Simulation summary

With r²SCAN, we obtain for a (001) film of VC (about 8 Å thick) an electron work function of 4.2 eV.

With LDA, we obtain for a (100) slab of tetragonal LiAg3 (I4/mmm, No. 139) (film thickness 3.9 Å) an electron work function of 4.4 eV.

With PBEsol+D3, we obtain for an isolated sheet of tetragonal Ga2SbAs (P4mm, No. 99) (3-layer-thick film) (remark: doubtful) an electron work function of 4.9 eV.

Calculations on a sheet of NbW2S6 (Cm) (2 layers) with r2SCAN+D3(BJ) yield an electron work function of 6.0 eV.

Calculations on a sheet of TlGaSeTe (R3m) (2 layers) with GGA-PBEsol (remark: doubtful) yield an electron work function of 4.6 eV.

Calculations on a (10-10) slab of hexagonal Ru2B3 (P63/mmc, No. 194) (film thickness 10.0 Å) with r2SCAN+D3(BJ)-ATM yield an electron work function of 5.0 eV.

With r²SCAN, we obtain for a (0001) slab of hexagonal Mn3Sn (P63/mmc, No. 194) (film thickness 6.5 Å) an electron work function of 4.2 eV.

With vdW-DF-cx, we obtain for an isolated sheet of orthorhombic CoSBr (Pmmn, No. 59) (1 monolayer) an electron work function of 5.5 eV.

With r²SCAN, we obtain for a (111) slab of cubic Pt3Hg (Pm-3m, No. 221) (film thickness 9.3 Å) an electron work function of 5.2 eV.

With optB88-vdW, we obtain for the (0001) surface of Rh3Si2 (P-3m1) (5.0 Å film) an electron work function of 4.8 eV.

Calculations on a (11-20) slab of hexagonal Re3N (P-6m2, No. 187) (film thickness 8.4 Å) with rev-vdW-DF2 yield an electron work function of 5.1 eV.

With PBE+D3(BJ), we obtain for an isolated sheet of hexagonal NbSe2 (P63/mmc, No. 194) (4-layer-thick film) an electron work function of 5.6 eV. In experiments on NbSe2 (P63/mmc), the work function is 5.9 eV.